DFT results

cubic SrNi3Sn4O12 (#204)
functional: PBE+U
maximum site-projected spin moment: 1.790 Bohr magnetons

MoReSe4, 2D sheet
functional: GGA-PBE
electron work function: 4.30 eV

trigonal TiSiC2 (#156), on the lattice of HfSiC2
functional: LDA
harmonic mean of the directional hole effective masses: 0.661 m_e

tetragonal HfSi4C3Ge2 (#119)
functional: GFN1-xTB (tight binding)
remark: doubtful: it relaxed to a cell whose proportions differ from the given one's by over 8%; without LO-TO splitting
ω_max(Γ): 689 cm^-1

monoclinic MnCo3 (#12)
functional: MEAM (force field)
lowest ω_opt(Γ) (< 0 if imaginary): 132.4 cm^-1

YMg (Pm-3m), on the lattice of YZn
functional: PET-OMAD-S (machine-learned potential)
remark: without LO-TO splitting
ω_max(Γ): 294 cm^-1

MgZnO2 (I-42d)
functional: MACE-MPA-0 (machine-learned potential)
mean atomic volume: 12.3 Å³/atom

YLuF6 (P2/m)
functional: GGA-PBEsol
mean atomic volume: 14.1 Å³/atom

orthorhombic SnWO5 (#31)
functional: GGA-PBE
mean atomic volume: 14.6 Å³/atom

hexagonal boron nitride (#187), +2.25% shear strain between [1-100] and [0001]
functional: vdW-DF-cx
remark: doubtful: differences from other cells or methods may come from unequal k-meshes, smearings or other settings; without LO-TO splitting
ω_max(Γ): 1392 cm^-1
experiment: unstrained BN (hexagonal, P63/mmc): highest zone-centre phonon = 1370 cm⁻¹ (Lorentz oscillator parameters from literature infrared data)

In3GaN3Sb (Pm)
functional: GGA-PBEsol
mean atomic volume: 18.9 Å³/atom

trigonal In2GaS4 (#156)
functional: LDA
ΔE_f: -0.58 eV atom⁻¹

MnFe5 (P2/m), +0.5% biaxial strain in the (010) plane
functional: GGA-PBEsol
mean atomic volume: 10.8 Å³/atom

RbLiCrO3 (Cmcm)
functional: PBE+U
net magnetization: 0.33 Bohr magnetons per atom

cubic LiAgZn2 (#225)
functional: GGA-PBE
mean atomic volume: 14.9 Å³/atom

ScSbS3, 2D sheet
functional: GGA-PBEsol
remark: doubtful
ionization potential (IP): 6.59 eV

rhombohedral copper chromium diselenide (#166)
functional: GGA-PBE
mass per unit volume: 6.355 g/cm^3
mean nearest-neighbor separation: 2.598 Å
length of lattice vector a: 3.685 Å
lattice constant c: 18.23 Å
average distance from the Cu site to its 6 nearest neighbors: 2.647 Å

trigonal Al2PSb (#156), -2% uniaxial strain along [11-20]
functional: GGA-PBEsol
remark: without LO-TO splitting
ω_max(Γ): 414 cm^-1

hexagonal Nb5P6 (#193)
functional: rVV10
electronic DOS in a window of about ±0.4 eV centered on the Fermi energy: 0.521 states/eV per atom

orthorhombic SnTeO4 (#65), at 10 GPa
functional: GW (G₀W₀@PBE)
computed E_g (direct): 2.762 eV

hcp rhodium
functional: WC
electronic DOS in a window of about ±0.2 eV centered on the Fermi energy: 1.594 states/eV per atom

tetragonal WReO6 (#123)
functional: revPBE
ΔE_f: -1.89 eV atom⁻¹

Tl2Ba2CuO6 (I4/mmm), +0.75% biaxial strain in the (100) plane
functional: GGA-PBE
maximum site-projected spin moment: 0.007 Bohr magnetons
ΔE vs. the undeformed cell: 0.431 meV atom⁻¹

InAuSb2 (P-4m2), on the lattice of InGaSb2
functional: PET-MAD-S 1.6 (machine-learned potential)
bulk modulus B_0: 50 GPa

cubic RbKRhF6 (#216)
functional: SevenNet-l3i5 (machine-learned potential)
remark: without LO-TO splitting
ω_max(Γ): 533 cm^-1

rhombohedral Au2In3Sn (#160), +1.5% uniaxial strain along [1-100], other dimensions held
functional: GGA-PBEsol
mean nearest-neighbor separation: 2.842 Å
smallest first-neighbour distance of indium: 2.827 Å
longest In bond length in the first coordination shell: 2.894 Å

orthorhombic HfZr2CN2 (#44), +3.6% shear strain between [001] and [100]
functional: PET-OMat-S (machine-learned potential)
ΔE vs. the undeformed cell: 9.121 meV atom⁻¹
τ_shear: 6.649 GPa

trigonal Co3Pd4Sn4 (#156)
functional: SevenNet-0 (machine-learned potential)
mean atomic volume: 16.7 Å³/atom

orthorhombic PdNiGe2 (#31), +2% uniaxial strain along [001], other dimensions held
functional: GGA-PBEsol
mean nearest-neighbor separation: 2.420 Å
smallest first-neighbour distance of palladium: 2.408 Å
longest Pd bond length in the first coordination shell: 2.914 Å

CaC2-type barium peroxide, +1.6% biaxial strain in the (100) plane, other dimensions held
functional: MACE-MPA-0 (machine-learned potential)
ΔE vs. the undeformed cell: 5.172 meV atom⁻¹
⟨σ_∥⟩ (tension positive): 2.853 GPa

wurtzite aluminum arsenide, +1.5% biaxial strain in the (0001) plane
functional: GFN1-xTB (tight binding)
mean atomic volume: 22.2 Å³/atom
experiment: unstrained AlAs (F-43m): volume = 22.67 Å³/atom (diffraction)

rhombohedral indium monoselenide, +1% uniaxial strain along [0001]
functional: PET-OMat-S+D3(BJ) (machine-learned potential)
remark: without LO-TO splitting
ω_max(Γ): 221 cm^-1
experiment: unstrained InSe (gamma (layered), R3m): highest zone-centre phonon = 227 cm⁻¹ (Raman)